yttrium scandium bismuth oxide (Y3ScBi4O12) (Pm, No. 6) by PBEsol → calculated band gap 2.19 eV
potassium thallium iodide (KTlI2) (R-3m, No. 166) by HSE06 → calculated band gap 3.82 eV
Pb3ZrTiSnO9 (Cm), -1% biaxial strain in the (010) plane by HSE06 → calculated band gap 3.67 eV
vanadium niobium carbide (V2Nb2C3) (C2/m, No. 12) by PBEsol → calculated band gap 0.00 eV
HfSe3 (P21/m), -2% biaxial strain in the (001) plane by HSE06+D3(BJ) → calculated band gap 0.63 eV; vs lab value: unstrained HfSe3 (P21/m): band gap 1.02 eV
InGaMgO4 (R3m) by HSE06 → calculated band gap 3.75 eV
ordered Cs3Ta0.5Nb0.5Te4 (P-43m, No. 215) by HSE06 → calculated band gap 2.10 eV
Li2BaCrO4 (I-42m), spins up-down-up-down by TPSSh → calculated band gap 2.75 eV
Y2ZnIn (Amm2) by PBEsol → calculated band gap 0.00 eV
rhodium rhenium arsenide (Rh3ReAs4) (Pm, No. 6), -1% biaxial strain in the (001) plane by vdW-DF-C09 → calculated band gap 0.00 eV
ordered Na2AgI2.5Cl0.5 (C2/m, No. 12) by TASK → calculated band gap 3.86 eV
Ni5In2Bi intermetallic (I4/mmm, No. 139) by r2SCAN → calculated band gap 0.00 eV